PBE+SOC predicts that rock-salt barium sulfide [Fm-3m, No. 225] has a volume of 33.5 Å³ per atom. When it is measured, the volume is 32.58 Å³/atom (diffraction).

PBE gives a 2D sheet of MgI2 (magnesium iodide) a mean in-plane Young's modulus of the sheet of 26.78 N/m.

PBE+D3(BJ) gives HfF2I2 [P2/m, No. 10] (on the lattice of HfF2Br2) a calculated band gap of 1.39 eV.

optB88-vdW gives MgCd2ZnS4 [Cm, No. 8] a hole mass (harmonic mean over directions) of 0.418 m_e.

PET-MAD-S 1.6 (machine-learned potential) gives ScPb2SbO6 [Imm2, No. 44] (-0.8% biaxial strain in the (100) plane) a volume of 13.4 Å³ per atom.

EAM (force field) predicts that fct PtFe has a lowest optical phonon at the zone centre (negative if imaginary) of 160.7 cm⁻¹.

PBE+D3(BJ) gives InGa3Se4 [P3m1, No. 156] a mean electron effective mass of 0.09 electron masses.

PBE predicts that Lu5Cr2In2Al2 [Pbam, No. 55] has a net magnetic moment of 0.59 μB per atom.

PBEsol predicts that In3Ga2AlSb6 [Cm, No. 8] (-1.5% biaxial strain in the (001) plane) has a longest distance from Al to its first shell of neighbours of 2.723 Å and a strain normal to the (001) plane of 0.894 %.

LDA predicts that GeSb2S4 [R3m] (+0.75% biaxial strain in the (0001) plane) has an energy relative to the unstrained cell of 0.896 meV/atom and a mean in-plane stress, positive in tension of 0.840 GPa.

LDA predicts that hexagonal close-packed ruthenium has a lowest optical phonon at the zone centre (negative if imaginary) of 211.2 cm⁻¹.

r2SCAN gives RbPbI2Br [Pmmm, No. 47] (at 6 GPa) a mean electron effective mass of 0.29 electron masses.

PBE gives HfTi4C2N3 [Imm2, No. 44] a density of states within about 0.2 eV of the Fermi level of 0.327 states/eV per atom.

revPBE predicts that MoO2Se [P4/mmm, No. 123] (at 15 GPa) has a volume of 16.9 Å³ per atom.

PBEsol predicts that Ge3Si5 [Amm2, No. 38] (+4.5% biaxial strain in the (001) plane, other dimensions held) has a lowest optical phonon at the zone centre (negative if imaginary) of 78.77 cm⁻¹.

LDA predicts that pyrite-type ruthenium diselenide has a shear modulus (Hill average) of 101.0 GPa, a Young's modulus (Hill average) of 250.2 GPa, an elastic constant C11 of 338.6 GPa, an elastic constant C12 of 69.60 GPa, an elastic constant C44 of 83.32 GPa and a Poisson's ratio (Hill average) of 0.238.

PBE gives rock-salt hafnium carbide (+2% uniaxial strain along [001]) a lowest optical phonon at the zone centre (negative if imaginary) of 368.5 cm⁻¹.

MACE-MPA-0 (machine-learned potential) gives HfGeSi2O8 [P3m1] a volume of 21.2 Å³ per atom.

GFN1-xTB (tight binding) predicts that a 2D sheet of ZrSe2 (zirconium diselenide) (+2.4% uniaxial strain along a shortest lattice vector) has a calculated smallest direct gap of 0.634 eV.

r2SCAN gives Ge3Sn [P3m1, No. 156] a density of states within about 0.2 eV of the Fermi level of 0.046 states/eV per atom.

rev-vdW-DF2 gives WVSe3Te [P3m1, No. 156] a volume of 21.4 Å³ per atom.

MACE-MPA-0 (machine-learned potential) gives K2RhF6 (potassium hexafluororhodate(IV)) [P-3m1, No. 164] a lowest optical phonon at the zone centre (negative if imaginary) of 13.01 cm⁻¹.

PBE predicts that NbP (niobium phosphide) [I41md, No. 109] (+1.6% biaxial strain in the (001) plane, other dimensions held) has an energy relative to the unstrained cell of 11.66 meV/atom and a mean in-plane stress, positive in tension of 7.019 GPa.

PBEsol gives MnCoB2 [P21/m, No. 11] a mean distance from the Mn site to its 7 nearest neighbours of 2.131 Å.

RPBE gives Fe3Ag2Co3Ga2 [P4mm] a net magnetic moment of 1.29 μB per atom.

HSE06 gives HfZr2TiO8 [C222] a calculated band gap of 4.58 eV.

AM05 predicts that CdSnP2 (cadmium tin phosphide) [R3m, No. 160] (remark: doubtful: it includes the strain energy of another functional's geometry) has a formation energy of -0.02 eV per atom. In experiments on CdSnP2 (I-42d), the formation enthalpy is -89.8 kJ/mol.

PBE+U gives CsCoTiF7 [Cmcm] a formation energy of -3.18 eV per atom.

PET-OMat-S+D3(BJ) (machine-learned potential) gives Mg3Sb2 [P-3m1] a volume of 25.3 Å³ per atom. Experimentally, it has a volume of 26.18 Å³/atom (diffraction).

r2SCAN predicts that Pb2HfRuO6 [Fm-3m, No. 225] has a density of states within about 0.2 eV of the Fermi level of 0.270 states/eV per atom, a spin polarisation near the Fermi level of -100 % and a largest spin moment on one atom of 1.426 μB.

r2SCAN gives SiO2 (silica) [P6222, No. 180] (+2% biaxial strain in the (11-20) plane) a volume of 13.9 Å³ per atom. Measurements on unstrained SiO2 (P6222) find a volume of 13.23 Å³/atom (diffraction).

HSE06@PBE gives Mo4SeTe7 [Pm] a calculated smallest direct gap of 1.264 eV.